[r2SCAN+rVV10] Rb2CO3 in P2_1/c, monoclinic: magnetization M = 0.00 Bohr magnetons per atom
[HSE06] wolframite-type InVO4: average volume per atom = 10.9 Å^3/atom; vs experiment: InVO4 (Cmcm): volume 13.53 Å³/atom (diffraction)
[PET-MAD, by classical dynamics] Zr5CN4 in R-3m, rhombohedral, temperature: 1600: linear thermal expansivity α averaged over 300–1600 K in MD with a foundation potential = 8.6 10⁻⁶/K
[r²SCAN] Tb3Si2S8I in C2/c, monoclinic: average volume per atom = 22.6 Å^3/atom; vs experiment: volume 22.37 Å³/atom (diffraction)
[r²SCAN] CaLa2SnO6 in R-3, rhombohedral: K0 = 111 GPa
[the RPA on formation and cohesion (on r2SCAN's orbitals)] La3BiS6 in P2_1/m, monoclinic: compound formation energy from RPA total energies = -1.91 eV/atom
[r²SCAN] Ni6CuAl in Fm-3m, cubic: crystallographic density Dx = 8.48 g/cc, decomposition energy (negative if stable) = 49 meV per atom, cohesive energy (E_coh) = 4.57 eV/atom, Fermi-level density of states = 0.74 per eV per atom
[HSE06 with spin-orbit coupling] ordered BeSnAs0.5P1.5 in C2, monoclinic: theoretical energy gap = 1.45 eV
[RPA on RPBE's orbitals, for r2SCAN's lowest face] B2 NiAl: surface energy γ (RPA) = 1.82 J/m²
[r2SCAN+rVV10] ordered GeSe0.2S0.8 in P2_1/c, monoclinic: modulus of rigidity = 23 GPa, E-modulus = 54 GPa
[HSEsol] La3GaOS5 in Pnma, orthorhombic: average volume per atom = 21.2 Å^3/atom; vs experiment: volume 21.67 Å³/atom (diffraction)
[r²SCAN] wadsleyite (Mg2SiO4): modulus of rigidity = 115 GPa, E-modulus = 283 GPa; vs experiment: shear modulus 111 GPa (wadsleyite, polycrystal, finite-strain fit to zero pressure, ultrasonic interferometry); Mg2SiO4 (Pnma): Young's modulus 198 GPa (296 K, from the bulk modulus and Poisson's ratio measured by Chung)
[r2SCAN+rVV10] FeSe in I4/mmm, tetragonal: crystallographic density Dx = 4.51 g/cc, cohesive energy (E_coh) = 4.15 eV/atom; vs experiment: FeSe (P4/nmm): density 6.7 g/cm³ (300 K), cohesive energy 707 kJ/mol, or 3.66 eV per atom (heats of formation)
[the study of doping limits (r2SCAN, against HSE06's band edges)] TbTaO4 in C2/c: n-type doping limit below the conduction band minimum = 0.48 eV, Fermi-level limit for hole doping, measured upward from the top of the valence band = 1.10 eV
[r²SCAN] tetragonal GeO2: ε∞ (r2SCAN) = 3.99; vs experiment: electronic permittivity 4.4 (along c)
[r²SCAN] Mn4FeGa in C2/m: elongation of the crystal's equilibrium form = 1.06, flatness of the crystal's equilibrium form = 1, dominant facet family's share of the equilibrium crystal shape (ECS) area = 28 %, average surface energy of the equilibrium crystal shape = 1.78 J/m², E_f of a 5 nm nanoparticle = 0.078 eV/atom, sphericity of the Wulff shape = 0.94
[r²SCAN] Ca2Ge3O8 in C2/m, monoclinic: splitting between the lowest and next conduction bands at the conduction band minimum = 3.04 eV, minimum energy spacing between the highest and second-highest valence bands near the band edge = 0.15 eV, effective hole mass mh* along the direction of smallest mass = 2.19 m_0, maximum eigenvalue of the hole effective-mass tensor = 13.71 m_0, energy separation between the VBM and the opposite-spin valence band edge = 0.00 eV, VB1–VB2 splitting at the VBM = 0.37 eV
[r²SCAN] Fe2Pt in I41/amd: average volume per atom = 13.4 Å^3/atom
[r2SCAN+rVV10, against HSE06's band edges] SiTeS in P2_1/c, monoclinic, substitutional vanadium on the Si site: position of the defect's donor level below E_CBM = 2.28 eV, acceptor level above the VBM = 1.35 eV, deepest defect level measured from the nearest band edge = 1.33 eV
[r2SCAN+U] TmCu4Al7O16 in P2/m, monoclinic: K0 = 188 GPa
[r²SCAN] layered perovskite NaLaTiO4: K0 = 123 GPa
[r²SCAN] LaAu7Zn5 in Imm2, orthorhombic: average volume per atom = 17.5 Å^3/atom
[r2SCAN+rVV10] wurtzite InSb: K0 = 46 GPa; vs experiment: InSb (zincblende, F-43m): bulk modulus 47 GPa
[HSE06, as a correction to r2SCAN+rVV10] Cs2TeO4 in Pnma, (001) surface: HSE06 ionization potential of the most stable surface = 6.68 eV, HSE06 electron affinity = 1.61 eV
[optB86b-vdW] Hg2In2Te in R-3m, rhombohedral: average volume per atom = 29.3 Å^3/atom
[the study of a defect (r2SCAN+rVV10, against HSE06's band edges)] ordered InSb0.5As0.5 in P-4m2, tetragonal, point defect Cr_{In}: defect formation energy at mid-gap under the most favorable growth conditions = 1.21 eV
[HSE06] wolframite-type NiMoO4 in P2/c: maximum atomic magnetic moment μ_max = 1.71 Bohr magnetons, Js = 0.00 T, energetic preference for ferromagnetism over the lowest-lying alternative ordering = -10 meV per magnetic atom; vs experiment: NiMoO4 (C2/m): ordered moment 1.45 μB (for Ni, 1.5 K, neutron powder diffraction)
[r²SCAN] Ta4Nb4Ru in I4/mmm, tetragonal: K0 = 204 GPa
[r²SCAN] MnFe14Ge in Cmmm, orthorhombic: elongation of the crystal's equilibrium form = 1.014, flatness of the crystal's equilibrium form = 1.05, dominant facet family's share of the equilibrium crystal shape (ECS) area = 20 %, average surface energy of the equilibrium crystal shape = 2.28 J/m², E_f of a 5 nm nanoparticle = 0.210 eV/atom, sphericity of the Wulff shape = 0.97
[r2SCAN+rVV10] Pd5Te6 in C2/m: modulus of rigidity = 19 GPa, E-modulus = 53 GPa
[G0W0 with spin-orbit coupling] ordered Mg0.2Zn0.8Te in P3m1, trigonal: theoretical energy gap = 2.36 eV
[HSE06] ordered Mg0.5Zn0.5Te in P-4m2, tetragonal: theoretical minimum vertical gap between the valence and conduction bands = 2.55 eV